First-principles data

With r2SCAN+rVV10, we obtain for AgGaGeSe4 (space group I-4) a mean Bader charge on silver atoms of 0.32 e, a mean Bader charge on gallium atoms of 1.06 e, a mean Bader charge on germanium atoms of 1.02 e and a mean Bader charge on selenium atoms of -0.60 e.
Calculations on Bi4In2S9 (space group P-3c1) with r2SCAN+rVV10 yield a density of states effective mass for electrons of 0.32 mₑ, a conduction band effective density of states N_c at 300 K of 4.6e+18 per cm³, an energy difference between the first and second conduction bands of 0.13 eV, a hole effective mass of 0.74 mₑ, a hole DOS mass m_dh of 0.76 mₑ and an effective density of states in the valence band at 300 K of 1.6e+19 per cm³.
With HSE06, we obtain for Cs2PrSe4Sm (space group P2/m) (remark: 4f levels left out) a calculated VBM–CBM gap of 2.5 eV.
With r2SCAN, we obtain for TaW7 (space group Im-3m) a 400–700 nm absorption cross section per volume of a sphere in water in the small-particle limit of 11 μm²/μm³ and a 700–1350 nm absorption cross section per volume of a sphere in water in the small-particle limit of 4.6 μm²/μm³.
Calculations on GeOSe (space group P-4) with r2SCAN shifted to the HSE06 gap yield a n_∞ of 2.25, a clamped-ion dielectric permittivity ε(∞) of 5.05, a RI at 589 nm of 2.38, a birefringence in the long-wavelength limit of 0.090, a double refraction for 589 nm light of 0.131 and a lowest photon energy with direct absorption coefficient α_dir ≥ 1 μm⁻¹ of 2.78 eV.
Calculations on Mg8RhCu2 (space group C2/m) with r2SCAN yield a mean Bader charge on magnesium atoms of 1.41 e, a mean Bader charge on rhodium atoms of -4.83 e and a mean Bader charge on copper atoms of -3.22 e.
Calculations on AlHf3N2 (space group P63/mmc) with r2SCAN yield a magnitude of C_Q(N) of 0.143 MHz and a N NQR frequency ν_NQR (highest line) of 0.107 MHz.
Calculations on LaMg2Pd9 (space group P4/mmm) with r2SCAN yield a real part of the dielectric function at 633 nm of 1.2 and an imaginary part of the dielectric function at 633 nm of 17.
With HSE06, we obtain for EuO12P4Tl2 (space group I-4) a calculated VBM–CBM gap of 2.0 eV.
Calculations on AsCu2Se3 (space group Fdd2) with HSE06 yield a calculated VBM–CBM gap of 0.0 eV.
With r2SCAN+U, we obtain for EuNpO4 (space group R-3m) a reflectance dip wavelength of 510 nm and a reflectivity at the bottom of the spectral dip of 19 %.
With r2SCAN, we obtain for AsBiNi (space group Pmn21) a ρλ product along the least favorable axis of 15.1 ×10⁻¹⁶ Ω m².
Calculations on Br2I2MnNa2 (space group Cmmm) with r2SCAN+U+rVV10 yield an energy above hull (E_hull) of 14 meV/atom, a D_calc of 4.00 g cm⁻³ and a formation enthalpy with spin-orbit coupling of -1.368 eV per atom.
With r2SCAN, we obtain for ScNiSn (space group P-62m) a ⟨V_Bader⟩(Sc) of 11.3 Å^3, a ⟨V_Bader⟩(Ni) of 18.2 Å^3 and a ⟨V_Bader⟩(Sn) of 23.1 Å^3.
With r2SCAN, we obtain for CoCuZr2 (space group P4/mmm) a reflectivity for light of wavelength 450 nm of 40 %, a reflectivity for light of wavelength 550 nm of 43 %, a reflectivity for light of wavelength 633 nm of 47 % and a reflectivity for light of wavelength 650 nm of 48 %.
Calculations on CLaSnY2 (space group P4/mmm) with r2SCAN yield a ⟨V_Bader⟩(La) of 23.5 Å^3, a ⟨V_Bader⟩(Y) of 18.0 Å^3, a ⟨V_Bader⟩(Sn) of 47.3 Å^3 and a ⟨V_Bader⟩(C) of 19.3 Å^3.
Calculations on Ba6N2Te3 (space group R-3c) with r2SCAN+rVV10 yield a B/G of 1.76, a compressional wave velocity of 3.39 km/s, a shear wave velocity of 1.93 km/s, an average sound speed v_avg of 2.14 km/s, a T_Debye of 197 K and a minimum lattice thermal conductivity of 0.39 W/mK.
With r2SCAN, we obtain for O5SZr (space group Pnma) an electron effective mass along the b axis of 0.46 mₑ, an electron effective mass along c of 9.1 mₑ and an electron effective mass along the a axis of 10 mₑ.
Calculations on K2NaP (space group P63/mmc) with r2SCAN+rVV10 shifted to the HSE06 gap yield a calculated blueshift of the absorption onset from the bandgap of 0.21 eV, a lowest photon energy with direct absorption coefficient α_dir ≥ 10 μm⁻¹ of 2.20 eV, a 589 nm absorption coefficient due to k-conserving transitions of 8.6 per μm and an ideal solar cell efficiency for a 0.5 μm thick absorber with direct absorption only of 25.5 %.
With r2SCAN, we obtain for Ni9Al2Sb (space group P4/mmm) a ⟨V_Bader⟩(Ni) of 12.4 Å^3, a ⟨V_Bader⟩(Al) of 5.2 Å^3 and a ⟨V_Bader⟩(Sb) of 15.6 Å^3.
Calculations on Cl5Np (space group I4/m) with r2SCAN+rVV10 shifted to the HSE06 gap yield a lowest photon energy with direct absorption coefficient α_dir ≥ 1 μm⁻¹ of 2.88 eV, a calculated blueshift of the absorption onset from the bandgap of 0.03 eV, a lowest photon energy with direct absorption coefficient α_dir ≥ 10 μm⁻¹ of 3.58 eV, a 589 nm absorption coefficient due to k-conserving transitions of 0.00 per μm and an ideal solar cell efficiency for a 0.5 μm thick absorber with direct absorption only of 3.2 %.
With HSE06, we obtain for PbSe3Tl4 (space group P4/ncc) a calculated direct band gap of 0.37 eV, a calculated E_gap with SO coupling of 0.07 eV and a calculated lowest direct energy gap with spin–orbit effects of 0.07 eV. Experiment gives PbSe3Tl4 (P4/ncc) a band gap of 0.34 eV (tetragonal, single crystal, ellipsometry / UV-vis diffuse reflectance).
With r2SCAN, we obtain for AlCo2Zr2 (space group Cmmm) a magnetic moment of 0.0 Bohr magnetons per atom.
With r2SCAN, we obtain for Mg2Pd3Sn2 (space group R3m) an interband contribution to ε_2 at 0.5 eV of 89, an interband contribution to ε_2 at 0.75 eV of 33, an interband contribution to ε_2 at 1 eV of 20, an interband contribution to ε_2 at 1.25 eV of 17, an interband contribution to ε_2 at 1.5 eV of 12 and an interband contribution to ε_2 at 2 eV of 5.2.
Calculations on AlPt5Sc6 (space group P2/m) with r2SCAN yield an unscreened free-carrier plasma energy ħω_p of 4.66 eV, a lowest principal unscreened plasma frequency of 4.41 eV, a lowest plasmon energy ħω_pl of 12.66 eV, a plasmonic figure of merit −ε′/ε″ at 633 nm of 0.48, a solar-weighted absorptance of an optically thick sample of 41 % and a VLT (10 nm film) of 46 %.
Calculations on MgMn3Pt12 (space group P4/mmm) with r2SCAN yield a heat of formation of -0.5 eV per atom.
With r2SCAN+U+rVV10 shifted to the HSE06 gap, we obtain for H12N6NiO4 (space group C2/m) a lowest photon energy with direct absorption coefficient α_dir ≥ 1 μm⁻¹ of 3.84 eV, a calculated blueshift of the absorption onset from the bandgap of 0.19 eV, a lowest photon energy with direct absorption coefficient α_dir ≥ 10 μm⁻¹ of 5.80 eV, a 589 nm absorption coefficient due to k-conserving transitions of 0.00 per μm and an ideal solar cell efficiency for a 0.5 μm thick absorber with direct absorption only of 0.3 %.
Calculations on B2Co5Si (space group I4/mcm) with r2SCAN yield a N(E_F) of 0.35 per eV per atom.
With r2SCAN, we obtain for B2 MgTm (space group Pm-3m) a plasma frequency ω_p of 4.66 eV, a root-mean-square Fermi velocity of 4.47 ×10⁵ m/s and a bulk resistivity × electron mean free path of 11.3 ×10⁻¹⁶ Ω m².
Calculations on BiMgNi4 (space group F-43m) with r2SCAN yield an atomic volume of 14 Å3/atom.
With r2SCAN, we obtain for BaCoIrP2 (space group I-4m2) a reflectivity for light of wavelength 450 nm of 37 %, a reflectivity for light of wavelength 550 nm of 34 %, a reflectivity for light of wavelength 633 nm of 45 % and a reflectivity for light of wavelength 650 nm of 46 %.
Calculations on Cu3Au3Al2 (space group Immm) with r2SCAN yield a ⟨V_Bader⟩(Cu) of 12.9 Å^3, a ⟨V_Bader⟩(Au) of 21.8 Å^3 and a ⟨V_Bader⟩(Al) of 6.6 Å^3.